{"formula": "trigonal Al2Ga2Ti5Hf3", "sg": "P-3m1", "xc": "r2SCAN", "largest atomic magnetic moment [μB]": 1.30, "net magnetization [T]": 0.00, "magnitude of the spin polarization at the Fermi level [%]": 0.0, "energy gain of the FM state over the most stable alternative spin configuration [meV per magnetic atom]": -9}
{"formula": "U9Ge2C8", "sg": "I4/mmm", "xc": "PBE", "largest atomic magnetic moment [μB]": 2.30, "net magnetization [T]": 0.23, "magnitude of the spin polarization at the Fermi level [%]": 24, "energy gain of the FM state over the most stable alternative spin configuration [meV per magnetic atom]": 0.0}
{"formula": "orthorhombic Al4Co2Cs3F21", "sg": "C2221", "xc": "r²SCAN+rVV10", "remark": "the magnetic order is undecided", "largest atomic magnetic moment [μB]": 3.11, "net magnetization [T]": 0.11, "energy gain of the FM state over the most stable alternative spin configuration [meV per magnetic atom]": -1}
{"formula": "tetragonal RhMn2", "sg": "I4/mmm", "xc": "r2SCAN", "largest atomic magnetic moment [μB]": 3.82, "net magnetization [T]": 0.00, "magnitude of the spin polarization at the Fermi level [%]": 0.0, "energy gain of the FM state over the most stable alternative spin configuration [meV per magnetic atom]": -381}
{"formula": "monoclinic Ni2CuO3", "sg": "C2/c", "xc": "r²SCAN+U", "largest atomic magnetic moment [μB]": 1.64, "net magnetization [T]": 0.00}
{"formula": "Fe3O4", "sg": "C2/m", "xc": "r²SCAN+U", "largest atomic magnetic moment [μB]": 3.89, "net magnetization [T]": 0.93, "energy gain of the FM state over the most stable alternative spin configuration [meV per magnetic atom]": -108, "lab value": "Fe3O4 (Fd-3m): ordered moment = 3.6 μB (single crystal, for Fe, 298 K, B (octahedral) site, possibly 1.2% Ti, room temperature uncertain); Fe3O4 (magnetite, Fd-3m): saturation magnetisation = 0.6 T (saturation)"}
{"formula": "orthorhombic V2Cl5F", "sg": "Fdd2", "xc": "r²SCAN+U", "largest atomic magnetic moment [μB]": 1.56, "net magnetization [T]": 0.00, "energy gain of the FM state over the most stable alternative spin configuration [meV per magnetic atom]": -3}
{"formula": "rhombohedral MnCaN2", "sg": "R-3m", "xc": "PBE", "largest atomic magnetic moment [μB]": 2.47, "net magnetization [T]": 0.00, "energy gain of the FM state over the most stable alternative spin configuration [meV per magnetic atom]": -42}
{"formula": "Li5CoO4", "sg": "Pmmn", "xc": "r2SCAN", "largest atomic magnetic moment [μB]": 2.72, "net magnetization [T]": 0.00, "energy gain of the FM state over the most stable alternative spin configuration [meV per magnetic atom]": -3}
{"formula": "Mn2Pt2SbTe", "sg": "P-4m2", "xc": "r2SCAN", "largest atomic magnetic moment [μB]": 4.25, "net magnetization [T]": 0.86, "magnitude of the spin polarization at the Fermi level [%]": 63, "energy gain of the FM state over the most stable alternative spin configuration [meV per magnetic atom]": 77}
{"formula": "orthorhombic FeO (iron(II) oxide)", "sg": "Ama2", "xc": "r²SCAN+U", "largest atomic magnetic moment [μB]": 3.31, "net magnetization [T]": 0.00, "energy gain of the FM state over the most stable alternative spin configuration [meV per magnetic atom]": -71, "lab value": "FeO (Fm-3m): ordered moment = 4.03 μB (for Fe, for the composition Fe₀.₉₉O, at 8 K, by neutron diffraction, on a powder)"}
{"formula": "tetragonal TaMnRb2S4", "sg": "P4222", "xc": "r²SCAN+rVV10", "remark": "the magnetic order is undecided", "largest atomic magnetic moment [μB]": 3.73, "net magnetization [T]": 0.21, "energy gain of the FM state over the most stable alternative spin configuration [meV per magnetic atom]": 0.0}
{"formula": "hexagonal Os2Zr2Ba3O12", "sg": "P63/mmc", "xc": "r2SCAN", "largest atomic magnetic moment [μB]": 1.00, "net magnetization [T]": 0.00, "energy gain of the FM state over the most stable alternative spin configuration [meV per magnetic atom]": -73}
{"formula": "monoclinic PuO4H2", "sg": "Pc", "xc": "r²SCAN+rVV10", "largest atomic magnetic moment [μB]": 1.64, "net magnetization [T]": 0.28, "energy gain of the FM state over the most stable alternative spin configuration [meV per magnetic atom]": 1}
{"formula": "Ni4MnO5", "sg": "I4/m", "xc": "r²SCAN+rVV10", "largest atomic magnetic moment [μB]": 4.03, "net magnetization [T]": 0.00, "energy gain of the FM state over the most stable alternative spin configuration [meV per magnetic atom]": -154}
{"formula": "β-MnO2", "sg": "P42/mnm", "xc": "r²SCAN+U", "largest atomic magnetic moment [μB]": 2.52, "net magnetization [T]": 0.00, "energy gain of the FM state over the most stable alternative spin configuration [meV per magnetic atom]": -31.2, "lab value": "ordered moment = 2.34 μB (rutile, for Mn, neutron scattering)"}
{"formula": "tetragonal TcTiO4", "sg": "I41md", "xc": "r2SCAN", "largest atomic magnetic moment [μB]": 1.58, "net magnetization [T]": 0.00}
{"formula": "orthorhombic CoCa2O4", "sg": "Pnma", "xc": "HSE06", "largest atomic magnetic moment [μB]": 3.07, "net magnetization [T]": 0.00, "energy gain of the FM state over the most stable alternative spin configuration [meV per magnetic atom]": -4}
{"formula": "tetragonal Ba2Sb", "sg": "I4/mmm", "xc": "PBE", "largest atomic magnetic moment [μB]": 0.05, "net magnetization [T]": 0.05, "magnitude of the spin polarization at the Fermi level [%]": 8, "energy gain of the FM state over the most stable alternative spin configuration [meV per magnetic atom]": 4}
{"formula": "cubic TcTi3N", "sg": "Pm-3m", "xc": "r2SCAN", "largest atomic magnetic moment [μB]": 0.52, "net magnetization [T]": 0.10, "magnitude of the spin polarization at the Fermi level [%]": 23, "energy gain of the FM state over the most stable alternative spin configuration [meV per magnetic atom]": 6}
{"formula": "monoclinic VFeO3", "sg": "Cc", "xc": "r²SCAN+U", "largest atomic magnetic moment [μB]": 3.40, "net magnetization [T]": 0.00, "energy gain of the FM state over the most stable alternative spin configuration [meV per magnetic atom]": -15, "lab value": "VFeO3 (phase not stated): saturation moment per atom = 0.03 μB (4.2 K, at 11 kG, weak net moment, vibrating coil magnetometer)"}
{"formula": "tetragonal Ni5V4Sb5", "sg": "I-4", "xc": "r2SCAN", "largest atomic magnetic moment [μB]": 1.63, "net magnetization [T]": 0.00, "magnitude of the spin polarization at the Fermi level [%]": 0.0, "energy gain of the FM state over the most stable alternative spin configuration [meV per magnetic atom]": -4}
{"formula": "SrLa3Co3C3", "sg": "Pmmm", "xc": "r2SCAN", "largest atomic magnetic moment [μB]": 1.24, "net magnetization [T]": 0.00, "magnitude of the spin polarization at the Fermi level [%]": 0.0, "energy gain of the FM state over the most stable alternative spin configuration [meV per magnetic atom]": -95}
{"formula": "tetragonal Fe2MnB2", "sg": "P4/mbm", "xc": "PBE", "largest atomic magnetic moment [μB]": 2.14, "net magnetization [T]": 1.52, "magnitude of the spin polarization at the Fermi level [%]": 5, "energy gain of the FM state over the most stable alternative spin configuration [meV per magnetic atom]": 64}